Simulation summary

crystal & symmetry & system & method & remark & result & experiment \\
\hline
rhombohedral I2La2Te & No. 166 & - & vdW-DF3-opt2 & - & net magnetic moment μ 0.00 μ_B/atom & - \\
Si: silicon with 2 Pt and 2 H added, structure dd1144 & - & - & our DFT code (PBEsol) & - & ΔE vs. initial structure 0.14 eV & - \\
(0001) trigonal Cu2P2Zr surface & No. 164 & - & learned potential, on a structure that it relaxed and DFT didn't & - & adsorption energy of atomic hydrogen with the structure optimized and evaluated by a machine-learning potential 0.73 eV; OH adsorption energy from relaxation with a machine-learned potential 1.16 eV; hydrogen adsorption energy minus OH adsorption energy, relaxed and evaluated with a machine-learning interatomic potential -0.44 eV & - \\
Ge-doped GaAs (1.2×10¹⁴ cm⁻³) under +0.44% strain & - & - & effective-mass theory with HSE06 parameters and dopant level & the next with an even envelope & spacing to the next energy level 18.8 meV & - \\
tetragonal CaLaRh2Si2 & No. 129 & - & r²SCAN+rVV10 & - & calculated E_gap 0.00 eV & - \\
⅓ CN + ⅓ H + ⅓ SiH3 on the C face of 3C-SiC(111) at +2.6% strain & - & - & our DFT code (r²SCAN) & - & electron affinity 5.82 eV & - \\
MoCoP & Pnma & (210) surface & r2SCAN & - & surface energy per unit area 2.04 J/m^2 & - \\
hexagonal RhSnTb & No. 189 & - & r2SCAN & - & average volume per atom 21.0 Å³/atom & - \\
tetragonal B2GeIn2Ir5 & No. 127 & - & r2SCAN & - & formation energy from the elements -0.15 eV atom⁻¹ & - \\
orthorhombic Ga3Hf2Sb & No. 63 & - & r2SCAN & - & compression modulus 108 GPa & - \\
CaIn2O2Cl4 & C2/m & - & vdW-DF-cx & - & average volume per atom 22.0 Å³/atom & - \\
monoclinic BHO4Zn2 & No. 4 & - & r²SCAN+rVV10 & - & formation energy from the elements -1.85 eV atom⁻¹ & formation enthalpy = -3030 kJ/mol for Zn4B2H2O8 (powder, solution calorimetry in hydrochloric acid) \\
orthorhombic Ga2LaNi & No. 65 & - & r2SCAN & - & net magnetic moment μ 0.00 μ_B/atom & - \\
GaP, doped with 10^17.25 cm⁻³ Be, grown at 1000 °C with anion share 0.35 & - & - & VASP (PBEsol) & - & log10 of the free hole concentration p in cm⁻³ 17.22; log₁₀ of the solute saturation concentration in cm⁻³ 20.57; dopant supersaturation -1.35 eV & - \\
spinel CdS4Y2 & No. 227 & - & r²SCAN+rVV10 & - & average volume per atom 25.1 Å³/atom & - \\
rhombohedral SrTe2Y & No. 166 & - & PBE & - & net magnetic moment μ 0.00 μ_B/atom & - \\